We ran MACE-MPA-0 (machine-learned potential) on wurtzite ZnO and found that its average volume per atom is 12.4 Å3/atom. Measurements on it find a volume of 11.90 Å³/atom (293 K, diffraction).
We ran PBE+D3(BJ) on ordered WS1.5Se0.5 in Pm, #6 and found that its unit-cell edge length a is 5.517 Å, its b lattice parameter is 3.188 Å, its cell parameter along the c axis is 6.403 Å, its density is 8.351 g/cc, its mean distance to the closest neighbouring atom is 2.428 Å and its angle β between the conventional lattice vectors a and c is 106.6 deg.
We ran DFT (LDA) on the (001) surface of Ru in Fm-3m (16.9 Å film) and found that its vacuum work function is 4.97 eV. In experiments on Ru (P63/mmc), the work function is 5.52 eV ((001) face, macroscopic work function).
We ran PBE+D4 on the (110) face of ordered HgSe0.5Te0.5 in Pmc21, #26 (7.7 Å film) and found that its IP is 5.03 eV.
When the (010) face of Fe2Co in Fmmm, #69 (9.9 Å film) is calculated with DFT (r2SCAN) (remark: doubtful: it includes the strain energy of another functional's geometry), the E_surf is 2.58 J/m2.
We ran DFT-PBEsol on the point defect Pb(Mg) in MgGa3 in P63/mmc, #194 (1 in 6) (remark: doubtful) and found that its substitution energy is 0.93 eV.
We ran DFT-PBE on the point defect Vac(Zn)[0] in ordered Mg0.5Zn0.5O in P3m1, #156 (under -1% of biaxial strain in the (0001) plane, 36-atom cell, from the pure elements) and found that its E_form is 5.55 eV.
When the (001) face of anatase-type ZrO2 (13.5 Å film) is calculated with DFT-PBE, the calculated minimum direct energy gap is 3.235 eV. When bulk ZrO2 (monoclinic, P21/c) is measured, the smallest direct gap is 5.3 eV (electron energy loss spectroscopy).
We ran DFT-PBEsol on TiTaC in P3m1, #156 and found that its unit-cell edge length a is 3.052 Å, its cell parameter along the c axis is 4.881 Å, its density is 10.15 g/cc, its mean distance to the closest neighbouring atom is 2.135 Å and its min. internuclear distance is 2.120 Å.
We ran DFT-PBEsol on Cu3TaTe3Se in R3m, #160 and found that its harmonic mean of the directional hole effective masses is 0.365 m₀, its GH is 24.16 GPa, its Young's modulus E in the Hill approximation is 59.83 GPa, its largest normal-mode wavenumber at the simulation cell's Brillouin-zone center is 266.8 cm-1 and its energy relative to the composition-weighted average of Cu3TaTe4 and Cu3TaSe4 in their P-43m forms is 1.518 meV per atom.
When the point defect N(i)[0] in ordered Ta0.75Nb0.25S2 in Pmm2, #25 (24-atom cell, from the pure elements) is calculated with PBE+D3(BJ), the E_form is 1.22 eV.
When the point defect Al(Se)[0] in chalcopyrite CuAlSe2 in I-42d, #122 (32-atom cell, from the pure elements) is calculated with PBE+D3(BJ) (remark: doubtful: it includes the strain energy of another functional's geometry), the E_form is 3.89 eV.